Compound & Symmetry & Case & expt. & Method & Remark & Result \\
\hline
MgB2SeS3 & Cm & +2.25% biaxial strain in the (100) plane, other dimensions held & - & hybrid DFT (HSE06) & - & mean distance to the nearest neighbour 2.041 Å; shortest distance from Mg to its first shell of neighbours 2.547 Å; longest distance from Mg to its first shell of neighbours 2.672 Å \\
Ca$_{2}$PdNiZn & #44 & at 20 GPa & - & DFT (PBEsol) & - & lowest optical phonon at the zone centre (negative if imaginary) 111.6 cm⁻¹ \\
Ca$_{2}$SnS$_{4}$ & #55 & - & - & DFT (r2SCAN) & - & volume 22.9 Å³ per atom \\
Sc2GaN3 & P21/m & - & - & DFT (LDA) & doubtful: it includes the strain energy of another functional's geometry & formation energy -1.64 eV per atom \\
ScZrN & #187 & - & - & PET-OMat-S (machine-learned potential) & - & formation energy -1.27 eV per atom \\
Sn$_{2}$Pb$_{3}$Se$_{2}$Te$_{3}$ & #160 & - & - & DFT (r2SCAN) & doubtful & hole mass (harmonic mean over directions) 0.098 m_e \\
SrPb$_{3}$O$_{4}$ & #107 & - & - & DFT (r2SCAN) & - & formation energy -1.61 eV per atom \\
KYO$_{2}$ & #194 & - & - & SCAN+rVV10 & - & formation energy -3.14 eV per atom \\
Au$_{3}$Cu$_{2}$In & #187 & - & - & hybrid DFT (HSE06) & doubtful: it includes the strain energy of another functional's geometry & formation energy 0.05 eV per atom \\
Sn$_{7}$Ge$_{6}$PbSi$_{2}$ & #6 & - & - & DFT (LDA) & - & calculated band gap 0.00 eV \\
LaTa$_{2}$Ir$_{2}$ & #139 & - & - & DFT (PBEsol) & - & density of states within about 0.2 eV of the Fermi level 0.643 states/eV per atom; shear modulus (Hill average) 58.38 GPa; Young's modulus (Hill average) 157.0 GPa; elastic constant C11 264.0 GPa; elastic constant C12 136.5 GPa; elastic constant C13 125.9 GPa \\
AgO2F6 & P-1 & at 1 GPa & - & HSE06+D3(BJ) & doubtful: the cell isn't fully relaxed & calculated band gap 2.71 eV \\
Ba$_{2}$SrSO$_{6}$ & #225 & - & - & DFT (PBEsol) & - & Poisson's ratio (Hill average) 0.282; longitudinal speed of sound in a polycrystal 5.911 km/s; transverse speed of sound in a polycrystal 3.259 km/s; elastic Debye temperature 454.9 K \\
SrPbO$_{3}$ & #148 & using the BaPbO$_{3}$ cell parameters & unstrained SrPbO3 (Pnma): band gap 1.76 eV (optical) & HISS+SOC & - & calculated smallest direct gap 3.481 eV \\
CaLaPd$_{2}$As$_{2}$ & #164 & uniaxial strain ∥ [11-20]: +3.6% & - & PET-OMat-S (machine-learned potential) & without LO-TO splitting & highest zone-center phonon frequency 201 cm⁻¹ \\
MgCdTe2 & I-42d & - & - & DFT (r2SCAN) & without LO-TO splitting & highest zone-center phonon frequency 258 cm⁻¹ \\